Simulation summary

* AgInSe$_2$ [P3m1, trigonal]: PBEsol (remark: without LO-TO splitting) highest zone-center phonon 214 cm⁻¹; vs expt.: AgInSe2 (I-42d): highest zone-centre phonon = 219 cm⁻¹ (single crystal, polarised far-infrared reflectivity at room temperature)
* ZnIn$_2$SnO$_6$ [R3, rhombohedral]: PBEsol+D3 (remark: without LO-TO splitting) highest zone-center phonon 608 cm⁻¹
* YInOSe$_2$ [P4/nmm, tetragonal]: MACE-MPA-0 (machine-learned potential) (remark: without LO-TO splitting) highest zone-center phonon 452 cm⁻¹
* PdPtB$_2$ [I-4m2, tetragonal], at 4.5 GPa: r2SCAN (remark: without LO-TO splitting) highest zone-center phonon 994 cm⁻¹
* B1 InN, +1.5% uniaxial strain along [110]: optB88-vdW (remark: without LO-TO splitting) highest zone-center phonon 278 cm⁻¹; vs expt.: InN (F-43m): highest zone-centre phonon = 457 cm⁻¹ (film, Raman scattering)
* ZnPdP [F-43m, cubic]: HSE06 (remark: without LO-TO splitting) highest zone-center phonon 218 cm⁻¹
* TiClI$_3$ [P6$_3$mc, hexagonal]: HSE06+D3 (remark: without LO-TO splitting) highest zone-center phonon 472 cm⁻¹
* chalcopyrite MgSiP$_2$: r2SCAN (remark: without LO-TO splitting) highest zone-center phonon 481 cm⁻¹